r2SCAN meta-GGA run on WRuN (P4/nmm), -2.4% uniaxial strain parallel to [100] finished: density of states within about 0.2 eV of the Fermi energy = 0.691 states/eV per atom, strain-induced change in total energy = 11.15 meV per atom, σ (uniaxial, tension positive) = -12.79 GPa
r2SCAN meta-GGA run on ordered Ga₀.₆Al₀.₄Sb (C2) finished: formation enthalpy = -0.2 eV per atom
DFT (PBEsol) run on ordered Sc₀.₂₅Ga₀.₅Al₀.₂₅N (P-42m) finished: minimum optical phonon frequency ω_min at the Γ point (imaginary modes negative) = 181.0 cm^-1
DFT (PBE) run on Y2PdInSn4 (P4/mmm) finished: density of states within about 0.2 eV of the Fermi energy = 0.502 states/eV per atom
revPBE run on ordered PbHf₀.₅Ti₀.₅O₃ (P4/mmm) finished: V/N = 14 Å³/atom
DFT (PBE) run on TaNbP2 (Imm2) finished: minimum optical phonon frequency ω_min at the Γ point (imaginary modes negative) = 158.9 cm^-1
DFT (PBE) run on C54 TiSi₂ (Fddd), +1% uniaxial strain parallel to [001] finished: V/N = 14 Å³/atom; vs measured: unstrained TiSi2 (Fddd): volume 14.14 Å³/atom (diffraction)
HSE06 hybrid DFT run on rhombohedral perovskite LaMnO₃, spin-paired calculation finished: calculated band gap = 0.5 eV; vs measured: LaMnO3 (orthorhombic perovskite, Pnma): optical gap 1.1 eV (approximate)
MACE-MPA-0 (machine-learned potential) run on ordered CuIn₀.₅Ga₀.₅O₂ (C2/m), at a pressure of 7.5 GPa (remark: without LO-TO splitting) finished: top zone-centre optical mode = 657 cm^-1
r2SCAN meta-GGA run on Cu3Au-type TaIr₃, +1.5% equibiaxial strain in (001) finished: minimum optical phonon frequency ω_min at the Γ point (imaginary modes negative) = 112.0 cm^-1
DFT (PBEsol) run on SrCu₂As₂ (P-3m1) finished: V/N = 20 Å³/atom
PET-OMat-S (machine-learned potential) run on ordered In₀.₂₅Ga₀.₂₅Al₀.₅P (Cm), -3% equibiaxial strain in (001) finished: strain-induced change in total energy = 17.07 meV per atom, avg. in-plane stress (+ = tension) = -4.258 GPa
HSE06@PBE run on ordered MgSn₀.₅Ge₀.₅N₂ (Pc), +1% uniaxial strain parallel to [001] finished: calculated lowest direct band-gap energy E_dir = 2.976 eV
DFT (PBE) run on ordered Sc₀.₅In₀.₁₂₅Al₀.₃₇₅N (C2/m), -0.5% uniaxial strain parallel to [100] finished: effective mass of electrons = 0.49 m0
DFT (PBE) run on β-RuNb finished: density of states within about 0.2 eV of the Fermi energy = 1.619 states/eV per atom, Fermi-surface average of v_F = 3.278 10⁵ m/s
HSE06 hybrid DFT run on ordered Hf₀.₅Zr₀.₂₅Ti₀.₂₅NBr, ultrathin sheet finished: calculated band gap = 2.5 eV
DFT (PBE) run on Au4MnO4 (I-42m), -0.75% uniaxial strain along [001] finished: net magnetization = 0.1 μB/atom
DFT (PBEsol) run on ZrNbN₂ (Imma) finished: V/N = 11 Å³/atom
PBE+D3(BJ) run on ZrVS₄ (P-6m2), lattice parameters set to ZrMoS₄ values finished: nearest-neighbor distance averaged over all atoms = 2.465 Å, mean distance d_avg of the 6 nearest atoms from the V site = 2.406 Å
DFT (PBE) run on cubic PbZrO3 (Pm-3m) finished: minimum optical phonon frequency ω_min at the Γ point (imaginary modes negative) = -125.1 cm^-1, average ε_∞ = 6.829, directionally averaged long-wavelength refractive index = 2.613, birefringence (n_e − n_o) = 0.000; vs measured: PbZrO3 (Pbam): electronic permittivity 4.8, refractive index 2.16 (at 589 nm, least principal value)
PET-OMat-S (machine-learned potential) run on ordered ZrGe₀.₂₅Si₁.₇₅ (C2) finished: formation enthalpy = -0.6 eV per atom
DFT (PBEsol) run on HfC (R3m), -2.4% equibiaxial strain in (11-20) finished: V/N = 15 Å³/atom
PET-OMat-S (machine-learned potential) run on CaMgSc₄Se₈ (F-43m) finished: formation enthalpy = -1.6 eV per atom
r2SCAN meta-GGA run on rhombohedral perovskite GaLaO₃, (0001)-plane biaxial strain: +2.4%, cell clamped out of plane finished: strain-induced change in total energy = 18.50 meV per atom, avg. in-plane stress (+ = tension) = 9.958 GPa
SevenNet-l3i5 (machine-learned potential) run on PdNi₃Si₄ (Pm) finished: Voigt–Reuss–Hill shear modulus = 43.39 GPa, Young's modulus (Voigt–Reuss–Hill average) = 119.6 GPa
r2SCAN meta-GGA run on NaScZn₄As₄ (P2/m) finished: Debye temperature derived from elastic moduli = 340.6 K
r2SCAN meta-GGA run on NiAl (Pnma) finished: density of states within about 0.2 eV of the Fermi energy = 0.338 states/eV per atom
MACE-MPA-0 (machine-learned potential) run on TiNbRu₂ (P4/mmm) finished: Voigt–Reuss–Hill shear modulus = 72.50 GPa, Young's modulus (Voigt–Reuss–Hill average) = 196.1 GPa, elastic constant C11 = 363.6 GPa, elastic constant C12 = 119.2 GPa, elastic constant C13 = 175.3 GPa, elastic constant C33 = 326.3 GPa
DFT-LDA run on CdNi₃O₄ (Pm-3m), -0.5% uniaxial strain parallel to [111] finished: density of states within about 0.2 eV of the Fermi energy = 0.834 states/eV per atom
MACE-MPA-0 (machine-learned potential) run on FeTeSe (Pmn2₁) finished: V/N = 19 Å³/atom
DFT (PBEsol) run on Hf₅AlSiC₃ (R3m), (0001)-plane biaxial strain: +2%, cell clamped out of plane finished: nearest-neighbor distance averaged over all atoms = 2.403 Å, d_min(Al–first shell) = 3.019 Å, maximum first-shell bond length around aluminum = 3.322 Å
r2SCAN meta-GGA run on Y₅Pb₃ (P6₃/mcm) finished: V/N = 29 Å³/atom